Within r²SCAN+rVV10, a (210)-oriented surface of full-Heusler Pd₂MgSb is found to have a work function of 4.36 eV. Within DFT-r2SCAN, a (010)-oriented surface of Hf₂ScSb (space group Cmcm) is found to have a work function of 2.78 eV. Sc₄NaS₅ (space group R3̄m) was studied in the RPA on the rivals' mixture (on r²SCAN's orbitals), where its energy above the rivals' mixture by the RPA equals 20 meV per atom. Within DFT-r2SCAN, a (0001)-oriented surface of mu-phase Fe₆Ta₇ (remark: on the Ta side of (0001), next to Ta) is found to have a barrier to splitting adsorbed H2O in r2SCAN of 0.30 eV, an energy of H2O's fragments side by side in r2SCAN of -2.49 eV and a transition-state energy for splitting H2O in r2SCAN of -0.625 eV. Within r²SCAN+D4, Mo₅Te₂Se₆ (space group Cmce) is found to have a density of 7.67 g/cm³ and a states at Fermi level of 0.589 per eV per atom. Within derived from the filling of voids (a learned potential's choice of filling), Ca2Ni3O8 (space group C2/m) is found to have a capacity on filling it with Li of 69 mAh/g. Within r²SCAN+rVV10, Bi₁₆FeMg₇Ca₁₆ (space group P1) is found to have a shear modulus of 21 GPa and a Young's modulus of 53 GPa. A hafnium-for-tantalum substitution (HfTa) in Ta₂Ba₂O₇ (space group Cmcm) was studied in r²SCAN, against HSE06's band edges, where its defect's donor level, below the conduction-band bottom equals 2.81 eV, its defect's acceptor level, above the valence-band top equals 1.59 eV and its defect's deepest level, from the nearer band edge equals 1.59 eV. TiNi₄GeO₈ (space group F4̄3m) was studied in r²SCAN+U, where its volume equals 10.2 Å³/atom. Within DFT-r2SCAN, a (110)-oriented surface of Co₈Mn₃Si₅ (space group Pm3̄m) is found to have an adsorption energy of whole N2 in r2SCAN of -0.85 eV. Within r²SCAN+rVV10, wurtzite-kesterite ZnCu₂SiSe₄ is found to have a net magnetic moment of 0.00 μB/atom. A (211)-oriented surface of Ni₂B (space group I4/mcm) was studied in DFT-r2SCAN (remark: on (211), with the saddle 0.81 eV below the gas), where its barrier to splitting gaseous H2S in r2SCAN equals 0.00 eV. Within rev-vdW-DF2, CdSbBr (space group Cmcm) is found to have a barrier to sliding of 6.80 meV/Å² and a barrier to sliding, at the harder gap if there are two of 6.80 meV/Å². Mg4SiS6 (space group Cc) was studied in r²SCAN+rVV10, where its formation energy equals -1.42 eV/atom. GaNdSb₂ (space group I4̄2d) was studied in r²SCANh (remark: 4f moments left out), where its net magnetic moment equals 0.00 μB/atom. GdS₂H (space group P2₁/m) was studied in r²SCAN+rVV10, where its density equals 4.76 g/cm³, its energy above competing phases equals 6 meV/atom and its cohesive energy equals 4.75 eV/atom. Within DFT-HSE06, FeTeSe (space group P2₁3) is found to have a calculated band gap of 1.37 eV. Within DFT-r2SCAN, inverse trirutile WCr₂O₆ (element: O) is found to have an energy of a vacancy of O in a face of 2.89 eV. Ni₁₅ZnSi₈O₃₂ (space group C2/m) was studied in r²SCAN+U, where its shear modulus equals 108 GPa and its Young's modulus equals 280 GPa. Within r²SCAN+U, Mo₃Zn₂O₈ (space group P6₃mc) is found to have a net magnetic moment of 0.00 μB/atom. Within r²SCAN+rVV10, InPt₂Sb (space group P6̄m2) is found to have a shear modulus of 47 GPa and a Young's modulus of 128 GPa. Within DFT-r2SCAN, ScCoAl (space group Cmcm) is found to have a density of 4.67 g/cm³, an energy above competing phases of 21 meV/atom, a cohesive energy of 4.57 eV/atom and a states at Fermi level of 0.53 per eV per atom. HgCr2O4 (space group Fd-3m) was studied in DFT-r2SCAN, where its volume equals 11.7 Å³/atom. As measured, it has a volume of 11.53 Å³/atom (293 K, diffraction). Within r²SCAN+rVV10, anti-Ruddlesden-Popper Sr₄Sb₂O is found to have a formation energy of -1.84 eV/atom.